Computed values

[r²SCAN] FeMn₂Ti₃ in P4/mmm (remark: doubtful): volume per atom = 13.7 Å³ per atom
[r²SCAN] MoNb₃Ta₄ in P4/mmm: volume per atom = 17.7 Å³ per atom
[rVV10] Ca₂LiRh₃ in R-3m: volume per atom = 18.3 Å³ per atom
[PET-OMAD-S (machine-learned potential)] B-O₅Ta₂ in C2/c, under 9 GPa pressure: volume per atom = 11.1 Å³ per atom; vs measured: O5Ta2 (Pmmm) at ambient pressure: volume = 12.73 Å³/atom (diffraction)
[r²SCAN] La₂MgY in P4mm, biaxially strained by +0.8% in the (001) plane: volume per atom = 33.0 Å³ per atom
[PET-OMat-S (machine-learned potential)] IrPtZnZr in I-4m2: volume per atom = 16.2 Å³ per atom
[r²SCAN] spinel ZnGa2O4 in Fd-3m, at 3 GPa: volume per atom = 10.2 Å³ per atom
[HSE] Ca₃GeO in Imma, biaxially strained by +0.75% in the (001) plane: volume per atom = 21.3 Å³ per atom; vs measured: unstrained Ca3GeO (Pm-3m): volume = 21.14 Å³/atom (diffraction)
[CHGNet 0.3.0 (machine-learned potential)] Mg2Si in Fm-3m: volume per atom = 21.5 Å³ per atom; vs measured: volume = 21.34 Å³/atom (diffraction)
[r²SCAN] Ag₂AsS₃ in Imm2, biaxially strained by -4.5% in the (100) plane: volume per atom = 21.1 Å³ per atom
[optB88-vdW] Ti3Ru2CoAl3 in P-62m: volume per atom = 14.7 Å³ per atom
[r²SCAN] Ag2In2Zr2Te3Se3 in Pm: volume per atom = 28.3 Å³ per atom
[r²SCAN] CN₂Ti₄ in I4/mmm: volume per atom = 11.0 Å³ per atom
[GGA-PBEsol] ordered Mg₀.₅Zn₀.₅S in P3m1, biaxially strained by -1.2% in the (0001) plane: volume per atom = 20.5 Å³ per atom
[r²SCAN] CuHf₃Ru₂ in P4/mmm: volume per atom = 16.8 Å³ per atom
[PET-OMat-S (machine-learned potential)] wolframite InTaO4 in P2/c, -0.5% biaxial strain in the (001) plane: volume per atom = 12.5 Å³ per atom; vs measured: unstrained InTaO4 (P2/c): volume = 11.98 Å³/atom (diffraction)